DFT results

Al3TaTi2 (Pmmm) / SevenNet-0 (machine-learned potential) / atomic volume: 16.4 Å³/atom
GeSc2S2Te2 (Imm2) / PET-OMat-S (machine-learned potential) / atomic volume: 25.3 Å³/atom
PbInAg7Au (Pm) / DFT-PBEsol / atomic volume: 18.6 Å³/atom
NaGe3P3 (Pmc2_1), -2% equibiaxial strain in (001) / DFT-PBE / atomic volume: 22.9 Å³/atom [experiment: unstrained NaGe3P3 (Pmc21): volume = 22.51 Å³/atom (93 K, diffraction)]
R8 Si / DFT-PBE / atomic volume: 18.3 Å³/atom [experiment: Si (Fd-3m): volume = 20.02 Å³/atom (300 K, diffraction)]
TiTaN2 (P-6) / PET-OMat-S (machine-learned potential) / GH: 152.6 GPa / polycrystalline Young's modulus (Hill): 382.0 GPa / c11: 441.2 GPa / c12: 176.9 GPa / c13: 125.9 GPa / c33: 575.7 GPa
TiLa2CaO6 (P2_1/c) / PBE0 / calculated VBM–CBM gap: 5.75 eV
MoCo9 (P-6m2), -0.8% biaxial strain in the (0001) plane / EAM (force field) / atomic volume: 11.6 Å³/atom